First-principles data

crystal & symmetry & system & theory & remark & result & experiment \\
\hline
magnesium zinc oxide (MgZn2O3) & P3m1, No. 156 & Ni substituting for Zn (NiZn) (site 1 of 2), x_Ni = 12.5% & DFT (LDA) & - & net spin moment of the cell 2.042 μB; largest spin moment on one atom 1.475 μB & - \\
tin silicide (SnSi2) & I41/amd, No. 141 & (101) slab, 4.0 Å slab, dangling bonds saturated with H & DFT-PBE & doubtful: it includes the strain energy of another functional's geometry & surface energy relative to the bulk and H2 molecules 0.192 J/m² & - \\
ScPtIn & P31m & - & DFT-PBEsol & - & density of states within about 0.4 eV of the Fermi level 0.563 states/eV per atom & - \\
TaWS3Se & P3m1 & - & DFT (LDA) & doubtful & density of states within about 0.4 eV of the Fermi level 0.350 states/eV per atom & - \\
S1 Se1 Zr1 & - & two-dimensional crystal & DFT-PBEsol & - & electron affinity 5.37 eV & - \\
H2 Li1 N1 & P42/ncm, No. 138 & Mn substituting for Li (MnLi), x_Mn = 6.25% & PBE+D3(BJ) & - & lattice constant a 3.578 Å; lattice constant c 8.984 Å; mean distance from the doped site to its 8 nearest neighbours 2.310 Å; change in volume per atom 3.241 % & - \\
magnesium scandium gallium oxide (MgScGaO4) & R3m, No. 160 & - & DFT (LDA) & - & calculated band gap 3.22 eV & - \\
tin platinum sulfide (SnPtS4) & C2/m, No. 12 & two-dimensional crystal, 1 layer thick & PBE+D3(BJ) & - & cleavage energy 0.35 J/m2 & - \\
GaSe & P-6m2 & sheet, 1 layer & HSE06@PBE & - & calculated band gap 2.83 eV & GaSe (monolayer, P-6m2): band gap = 3.5 eV (monolayer, film, scanning tunnelling spectroscopy) \\
Bi1 Ga1 In2 P2 & P3m1, No. 156 & Sn substituting for Bi (SnBi), substitution level 1/4 & DFT (LDA) & doubtful: it includes the strain energy of another functional's geometry & substitution energy -0.15 eV & - \\
AlGa3N4 & Amm2 & - & DFT-PBEsol & - & static permittivity 9.9 & - \\
NiPt intermetallic & - & (100)-cut slab, thickness ≈ 9 Å, indexed as {111} in the underlying cubic cell, Ru substituted for the outermost Pt & BLYP & - & work function 4.56 eV & - \\
beta-SnF2 (001) & - & slab thickness = 16.3 Å & HSEsol & - & calculated band gap 4.26 eV & - \\
SiGe & Iba2 & - & DFT-PBEsol & - & density of states within about 0.2 eV of the Fermi level 0.205 states/eV per atom & - \\
Hf3 S2 Se2 Te2 & C2/m, No. 12 & two-dimensional crystal, 1 layer thick & rev-vdW-DF2 & - & energy of formation -1.21 eV/atom & - \\
Cd2TeSe & P-4m2 & - & DFT-PBE & - & volume 32.9 Å³/atom & - \\